Computed values

Compound & Space group & Case & experimental value & Functional & Remark & Cell volume per atom [Å3/atom] \\
\hline
KAuS2 & Cmcm & - & - & HSE06 & - & 32.2 \\
C7H13Cl2N & P212121 & at 1 GPa & C7H13Cl2N (P212121) at ambient pressure: volume = 9.96 Å³/atom (293 K, diffraction) & HSE06+D3(BJ) & doubtful: the cell isn't fully relaxed & 8.6 \\
TiSnO₄ & P2₁2₁2₁, orthorhombic & - & - & r²SCAN & - & 11.7 \\
Au₆Zn & R3̄, rhombohedral & at 5 GPa & - & r²SCAN & - & 16.7 \\
Mn₃CoNi₁₂ & P4/mmm, tetragonal & - & - & PBEsol & - & 10.7 \\
Al₄SiO₈ & C2/m, monoclinic & -1.2% biaxial strain in the (001) plane & - & HSE06 & - & 9.3 \\
TiV₄Cr & F4̄3m, cubic & - & - & PBEsol & - & 13.5 \\
Rb3ErV2O8 & P-3m1 & -1.2% biaxial strain in the (11-20) plane & - & CHGNet 0.3.0 (machine-learned potential) & not the ground state & 18.0 \\
SrCa3Ir2Ag2N2 & Fmmm & - & - & HSE06 & - & 20.3 \\
Nb₇Sn & I4/mmm, tetragonal & - & - & PBEsol & - & 18.0 \\
Cu₂CdSnTe₄ & Aem2, orthorhombic & - & - & PET-OMAD-S (machine-learned potential) & - & 29.7 \\
Ti6AlGa2N3 & C2/m & C2/m order with 33% unlike pairs & - & PET-OMat-S (machine-learned potential) & - & 13.3 \\
Mo3InO9 & P6mm & +1.2% uniaxial strain along [0001] & - & PET-OMat-S (machine-learned potential) & - & 15.0 \\
Cu₂Al₃ & P3̄m1, trigonal & +0.8% uniaxial strain along [1-100] & - & r²SCAN & - & 14.6 \\
GeBi2S2Te2 & Imm2 & at 2 GPa & - & vdW-DF-cx & - & 28.6 \\
WC & P4/nmm, tetragonal & - & WC (P-6m2): volume = 10.38 Å³/atom (diffraction) & PET-OMAD-S (machine-learned potential) & - & 10.3 \\
C₄H₆N₄O₃Se₂ & P1̄, triclinic & -0.8% biaxial strain in the (100) plane & - & rVV10 & - & 11.2 \\
In₂O₃ & Cmc2₁, orthorhombic & +3% biaxial strain in the (001) plane & unstrained In2O3 (R-3c): volume = 12.61 Å³/atom (diffraction) & HSE06 & - & 20.3 \\
ScBiS₃ & R3c, rhombohedral & +1% biaxial strain in the (0001) plane & - & HSE06 & - & 24.2 \\
GeP & P-3m1 & - & GeP (C2/m): volume = 20.75 Å³/atom (90 K, diffraction) & LDA & - & 18.8 \\
Tl₂Se & P3̄m1, trigonal & - & - & PET-OMAD-S (machine-learned potential) & - & 30.8 \\
Hf₂VS₂Se₄ & Cm, monoclinic & - & - & rev-vdW-DF2 & - & 22.2 \\
AuCu₂Sn₃ & P6₃/mmc, hexagonal & - & - & SevenNet-0 (machine-learned potential) & - & 20.7 \\
Ti₂CoCuAl₄ & R3̄m, rhombohedral & - & - & r²SCAN & - & 14.0 \\